Calculated properties

formula & symmetry & system & method & computed smallest direct gap [eV] & expt. \\
\hline
14H-silicon carbide & - & +3% biaxial strain in the (10-10) plane, other dimensions held & GFN1-xTB (tight binding) & 2.822 & unstrained SiC (cubic, F-43m): smallest direct gap = 6.0 eV (300 K) \\
BeK₄PAs & R3m, rhombohedral & +2.25% shear strain between [1-100] and [0001] & RPBE+D3 & 1.212 & - \\
Al₂GaN₃ & P6₃mc, hexagonal & - & PBEsol+D3(BJ) & 3.252 & Al2GaN3 (alloy, P63mc): band gap = 4.87 eV (film, optical transmittance and reflectance) \\
LiNbO3 & Pm-3m & - & HSE06@PBE & 4.393 & LiNbO3 (R3c): smallest direct gap = 3.9 eV (single crystal, 298 K, direct transition) \\
wurtzite Si₀.₅Ge₀.₅ & P6₃mc, hexagonal & -2.4% biaxial strain in the (0001) plane, other dimensions held & GGA-PBE & 0.735 & - \\
ordered Sc₀.₅Al₀.₅N & P4/mmm, tetragonal & -0.8% biaxial strain in the (110) plane & WC & 0.578 & - \\
Al3P2As & P3m1 & -3.6% biaxial strain in the (0001) plane & HSE06@PBE & 3.009 & - \\
BaSrTi₂O₆ (BST50) & Cm, monoclinic & +4.5% shear strain between [100] and [010] & optB86b-vdW & 2.392 & BaSrTi2O6 (alloy, Pm-3m): smallest direct gap = 3.96 eV (film, optical transmittance) \\